Computed values

Calculations on monoclinic BiSbSeTe2 [Cm] (+4.5% biaxial strain in the (001) plane) with HSE06@PBE yield a calculated bandgap energy of 0.63 eV. Calculations on tetragonal SrCaO2 [P4/mmm] with PBEsol yield a D_calc of 4.334 g cm⁻³, a mean nearest-neighbour distance of 2.481 Å, a lattice parameter along the a axis of 3.512 Å, a lattice parameter c of 4.961 Å and a shortest Ca nearest-neighbor distance of 2.481 Å. Calculations on Co3Au3Sn2 [R3m] with PBEsol yield a calculated bandgap energy of 0.00 eV. With PW91, we obtain for CsCl-type rubidium iodide [Pm-3m] a calculated direct band gap of 3.834 eV. As measured, RbI (Fm-3m) has a band gap of 6.37 eV. With HSE06+D3(BJ), we obtain for a free-standing 2D crystal of GaI3 (gallium triiodide) an ionisation energy of 6.87 eV. With PET-OMat-S (machine-learned potential), we obtain for rocksalt tin selenide (+2% biaxial strain in the (001) plane, other dimensions held) a strain energy of 8.258 meV atom⁻¹ and a mean in-plane normal stress in the tension-positive convention of 2.253 GPa. With PET-MAD-S 1.6 (machine-learned potential), we obtain for orthorhombic MgZnF4 [Cmmm] (-0.8% uniaxial strain along [010]) a strain energy of 0.420 meV atom⁻¹ and a tension-positive uniaxial stress of -1.501 GPa. With PBE, we obtain for a free-standing 2D crystal of MoTe2 (molybdenum ditelluride) a lattice parameter along the a axis of 3.545 Å, a mean nearest-neighbour distance of 2.730 Å, a thickness between the outermost atoms of 3.612 Å, a minimum first-shell distance around Te of 2.730 Å and a longest Te–neighbour distance in the first coordination sphere of 2.730 Å. With PBE+D3(BJ), we obtain for trigonal Bi5SbSe4Te5 [P3m1] an average volume per atom of 30.7 Å^3/atom. Calculations on WMo3S8 [P-6m2] with LDA yield a calculated bandgap energy of 0.81 eV. Calculations on tetragonal Ge (germanium) [P43212] with CHGNet 0.3.0 (machine-learned potential) (remark: doubtful: it relaxed to a cell whose proportions differ from the given one's by over 8%) yield an average volume per atom of 20.9 Å^3/atom. Experiment gives it a volume of 20.45 Å³/atom (diffraction). With PBE, we obtain for trigonal AgCuCl2 [P3m1] (+1.2% biaxial strain in the (0001) plane) a strain energy of 0.616 meV atom⁻¹ and a mean in-plane normal stress in the tension-positive convention of 0.441 GPa.